Hf3ZrS8 (P2/m)
functional: PBE+D3(BJ)
lattice constant a: 8.493 Å
lattice constant b: 3.614 Å
lattice constant c: 8.497 Å
density: 5.643 g/cm³
mean distance to the nearest neighbour: 2.541 Å
β of the conventional cell: 94.85 °

W2SeTe3 (P3m1), Cl substituting for Te (site 2 of 3), 8.33% Cl
functional: rev-vdW-DF2
lattice constant a: 3.444 Å
lattice constant c: 13.89 Å
mean distance from the doped site to its 3 nearest neighbours: 2.499 Å
change in volume per atom: -1.563 %

ScZnAlO4 (R3m)
functional: DFT (PBEsol)
lattice constant a: 3.218 Å
lattice constant c: 25.27 Å

VNbCN (R3m)
functional: DFT (PBE)
lattice constant a: 3.059 Å
lattice constant c: 14.91 Å

LuF3 (lutetium fluoride) (P-3m1), substitutional Ca on the Lu site (CaLu), (0001)-oriented, in-plane biaxial strain of +1.2%, 1 of 9 sites doped
functional: DFT (PBE)
lattice constant a: 3.919 Å
lattice constant c: 4.276 Å
mean distance from the doped site to its 8 nearest neighbours: 2.370 Å
change in volume per atom: 0.731 %

Si2CGe (R3m)
functional: DFT (PBEsol)
lattice constant a: 3.406 Å
lattice constant c: 35.57 Å
density: 3.926 g/cm³
mean distance to the nearest neighbour: 2.054 Å
shortest distance between two atoms: 1.888 Å

Na2CdCl4 (Pbam)
functional: DFT (PBEsol)
lattice constant a: 6.977 Å
lattice constant b: 11.82 Å
lattice constant c: 3.912 Å
density: 3.090 g/cm³
mean distance to the nearest neighbour: 2.658 Å
shortest distance between two atoms: 2.566 Å

CdMg2O3 (I-4m2)
functional: DFT (PBE)
lattice constant a: 3.371 Å
lattice constant c: 14.43 Å

rock salt lanthanum arsenide, substitutional Ca on the La site (CaLa), dopant: Ca, 6.25%
functional: DFT (PBE)
lattice constant a: 6.188 Å
mean distance from the doped site to its 6 nearest neighbours: 3.113 Å
change in volume per atom: -0.320 %

SiO2 (silica) (P-1)
functional: DFT (PBEsol)
lattice constant a: 4.928 Å
lattice constant b: 7.372 Å
lattice constant c: 7.417 Å

MgCdZn3O5 (R3m), substitutional Ga on the Cd site (GaCd), 1 in every 4 substituted
functional: DFT (PBE)
lattice constant a: 3.323 Å
lattice constant c: 40.84 Å
mean distance from the doped site to its 4 nearest neighbours: 1.902 Å
change in volume per atom: -1.182 %

BiSb3Se2Te4, sheet
functional: DFT (PBEsol)
lattice constant a: 4.184 Å
lattice constant b: 7.257 Å
mean distance to the nearest neighbour: 2.969 Å
height between the outermost atoms: 7.091 Å
mean distance from Se to its 6 nearest neighbours: 3.007 Å

SnGe3Si2N8 (Pm)
functional: DFT (PBE)
lattice constant a: 8.066 Å
lattice constant b: 3.106 Å
lattice constant c: 8.153 Å

1T-platinum diselenide, substitutional In on the Pt site (InPt), 1 in every 9 substituted
functional: rev-vdW-DF2
lattice constant a: 3.796 Å
lattice constant c: 5.137 Å
mean distance from the doped site to its 6 nearest neighbours: 2.702 Å
change in volume per atom: 3.627 %

MgCd3Se2TeS (Pm)
functional: DFT (PBEsol)
lattice constant a: 7.011 Å
lattice constant b: 4.303 Å
lattice constant c: 7.448 Å
density: 5.019 g/cm³
mean distance to the nearest neighbour: 2.567 Å
mean distance from Te to its 4 nearest neighbours: 2.762 Å

Co2FeAl (Fm-3m)
functional: DFT (PBEsol)
lattice constant a: 5.624 Å
lab value: a = 5.73 Å (polycrystal, X-ray diffraction)

TiTaSi4 (C2), substitutional Zr on the Ti site (ZrTi), 1 in every 5 substituted
functional: DFT (r2SCAN)
lattice constant a: 3.551 Å
lattice constant b: 13.90 Å
lattice constant c: 3.584 Å
mean distance from the doped site to its 10 nearest neighbours: 2.724 Å
change in volume per atom: 1.929 %

SnMoS4 (Pmmn)
functional: PBE+D3(BJ)
lattice constant a: 3.344 Å
lattice constant b: 11.52 Å
lattice constant c: 6.216 Å
density: 4.756 g/cm³
mean distance to the nearest neighbour: 2.446 Å
mean spacing of the layers: 5.760 Å

gamma-Co2Zn11, substitutional Ni on the Zn site (NiZn) (site 1 of 3), 1 in every 22 substituted
functional: DFT (PBEsol)
lattice constant a: 8.753 Å
mean distance from the doped site to its 13 nearest neighbours: 2.634 Å
change in volume per atom: -1.171 %

HfNbSi2O8 (I-4m2), substitutional Ge on the Si site (GeSi) (site 1 of 2), 1 in every 6 substituted
functional: DFT (PBE)
lattice constant a: 6.642 Å
lattice constant c: 6.011 Å
mean distance from the doped site to its 4 nearest neighbours: 1.745 Å
change in volume per atom: 1.330 %

Pt8GeSi3 (C2/m), substitutional Ga on the Si site (GaSi) (site 1 of 2), dopant: Ga, 11.1%
functional: DFT (r2SCAN)
lattice constant a: 8.236 Å
lattice constant b: 11.26 Å
lattice constant c: 4.102 Å
mean distance from the doped site to its 8 nearest neighbours: 2.528 Å
change in volume per atom: 0.303 %

rhombohedral boron carbide, substitutional N on the C site (NC) (2-fold site), 1 in every 12 substituted
functional: DFT (r2SCAN)
lattice constant a: 5.630 Å
lattice constant c: 12.10 Å
mean distance from the doped site to its 2 nearest neighbours: 1.302 Å
change in volume per atom: 0.126 %

CaZn5 (P6/mmm), substitutional Al on the Zn site (AlZn) (6-fold site), dopant: Al, 6.67%
functional: DFT (PBEsol)
lattice constant a: 5.297 Å
lattice constant c: 4.168 Å
mean distance from the doped site to its 6 nearest neighbours: 2.607 Å
change in volume per atom: 0.688 %

CoNi2Al3 (Cmmm)
functional: DFT (PBE)
lattice constant a: 4.085 Å
lattice constant b: 12.27 Å
lattice constant c: 2.862 Å
density: 5.957 g/cm³
mean distance to the nearest neighbour: 2.484 Å
shortest distance between two atoms: 2.475 Å